Simulation summary

Task: estimate the Stillinger-Weber (force field) result for 8H-zinc monosulfide (-1.2% biaxial strain in the (10-10) plane).
Answer: volume 20 Å^3/atom
In experiments on unstrained ZnS (8-layer polytype, P63mc), the volume is 19.71 Å³/atom (diffraction).

Q: What does DFT (LDA) give for MgRuIrAl [F4̄3m]?
A: The ΔE_f is -0.4 eV/atom.